DFT results

formula	symmetry	case	functional	remark	result	lab value
Gd2C2I	C2/m	-	r²SCAN	-	formation energy from the elements -0.79 eV/atom	-
zinc nitride fluoride (Zn2NF)	Pna21, #33	-	r²SCAN	-	atomic volume 13.2 Å^3/atom	-
Si(111) with coverages θ_H = 2/3 and θ_Cl = 1/3 at strain ε = +0.5%	-	-	VASP (PBE)	counted from the hydrogen-terminated face	additional surface stress 0.00454 N/m	-
BP, doped with 10^18.95 cm⁻³ Be, grown at 1100 °C with anion share 0.15	-	-	our DFT code (r²SCAN)	in holes, at the solubility limit	log10 doping limit (cm⁻³) 19.44	-
Li3CuSiS4	Pnma, #62	-	r²SCAN	-	atomic volume 17.5 Å^3/atom	-
HfO2: monoclinic HfO2 with 1 O and 2 Ta added, and 2 Hf removed, in charge state +1, structure d567ca	-	-	our DFT code (PBEsol)	-	E − E_start -0.06 eV	-
LaNiAl (100) surface	C2/m, #12	-	RPBE	on (100), nearest to Al	RPBE energy barrier for dissociative chemisorption of N2(g) 0.37 eV; ΔE‡(N2* dissociation, RPBE) 0.57 eV; RPBE dissociative adsorption energy of N2 (adjacent fragments) -1.83 eV	-
LuCo2Tl	Pmma, #51	-	r²SCAN	-	largest site-resolved magnetic moment 1.89 Bohr magnetons; spontaneous magnetization 0.00 T; magnitude of the spin polarization at the Fermi level 0.0 %; energy gain of the FM state over the most stable alternative spin configuration -4 meV per magnetic atom	-
H|Si2|H at +2.1% strain with 4×10¹² holes per cm²	-	-	our DFT code (LDA, charged gate)	-	Stark-induced change in the band gap -5 meV; gate-stack CET 1.83 nm	-
germanium(II) iodide (GeI2)	R-3, #148	-	r²SCAN+D4	-	atomic volume 37.2 Å^3/atom	GeI2 (P-6m2): volume = 32.94 Å³/atom (diffraction)
HfCoGa5	P4/mmm, #123	-	GGA-PBE	-	total magnetic moment per atom 0.00 μB per atom	-
palladium(II) iodate (Pd(IO3)2)	P-1, #2	-	HSE	-	calculated lowest direct bandgap 3.00 eV	-
cubic Laves phase NaPt2 (100) surface	-	-	r²SCAN+rVV10	-	surface energy 1.68 J m⁻²	-
LiBiO2	P4/nmm, #129	-	HSE06+D3	-	calculated bandgap 1.63 eV	-
Cs2AgInCl6 double perovskite	Fm-3m	-	HSE	-	calculated bandgap 2.37 eV	-
Ac2ScSiAs	P4/nmm, #129	-	r²SCAN	-	calculated density 6.53 g cm⁻³; signed distance to the hull of all other phases (positive above) 40 meV atom⁻¹; energy of cohesion 4.78 eV/atom; density of states at the Fermi level 0.50 per eV per atom	-
YInF6	P-6	(10-10) surface, against: GaAs	band alignment (HSE06, as a correction to r²SCAN+rVV10)	-	E_CBM − E_CBM(GaAs) for the most stable facet in HSE06 -0.07 eV; hybrid-functional (HSE06) hole barrier ΔEv from GaAs for the most stable surface 5.79 eV; barrier height min(Φe, Φh) from GaAs at the HSE06 level -0.07 eV	-
Cl|Si1Ge1|F at −3% strain with 20×10¹² holes per cm²	-	-	r²SCAN	-	Stark-induced change in the band gap -64 meV	-
Rh4Ir2AsP2	I4mm, #107	-	GGA-PBEsol	-	calculated density 11.99 g cm⁻³; density of states at the Fermi level 0.31 per eV per atom	-
AcPt2Pb	Imma, #74	-	r²SCAN+rVV10	-	formation energy from the elements -0.79 eV/atom	-
Ru(0001)-supported Ir3Pd at 25 °C under a pressure of 1 Pa	-	-	our DFT code (PBE)	-	minimum exchange energy with the second layer 0.16 eV; O + H activation energy Ea 1.18 eV; OH + H reaction barrier 0.49 eV; log10(cleaning time/s) 5.75	-
Cs2SnBrF5	I4mm, #107	-	r²SCAN+rVV10	-	atomic volume 22.3 Å^3/atom	-
PrScGe	I4/mmm, #139	-	r²SCAN	-	atomic volume 25.3 Å^3/atom	-
Li4B3N3Te2	P321, #150	-	HSE06+D3	-	atomic volume 14.9 Å^3/atom	-
Ac2AsO2	Cmce, #64	-	GGA-PBEsol	-	calculated bandgap 0.74 eV	-
MgO: MgO with 1 C, 2 O, 1 Ti and 1 H added, and 1 Mg removed, in charge state +1, structure 5c9b77	-	-	our DFT code (PBEsol)	-	E − E_start -8.08 eV	-
orthorhombic beryllium silicon nitride	Pna21, #33	-	DD-r²SCANH	-	calculated bandgap 7.54 eV	-
HgPtV2O8	C2/m, #12	-	r²SCAN	-	calculated density 6.32 g cm⁻³; signed distance to the hull of all other phases (positive above) 8 meV atom⁻¹; energy of cohesion 4.87 eV/atom	-
Tl in Cu at 450 °C and −0.5 GPa	-	-	our DFT code (LDA)	positive pressure is hydrostatic tension	barrier for the solute jump into a neighboring vacancy 0.317 eV; lattice relaxation volume of the solute 11.8 Å³; jump-rate prefactor 2.20 THz; log10 of the solute diffusion coefficient in cm²/s -14.29	-
rock salt thorium monosulphide	-	-	GGA-PBE	-	atomic volume 23.4 Å^3/atom	volume = 22.93 Å³/atom (diffraction)
As center in GaN	-	-	VASP (PBE+U)	-	energy of the defect level above the VB edge 0.2697 eV; PL emission energy 2.80 eV; radiative electron trapping coefficient 7.06 10⁻¹³ cm³/s	-
Rb2Zn3O4	Ibam	(112) surface	r²SCAN+rVV10	-	surface energy 0.70 J m⁻²	-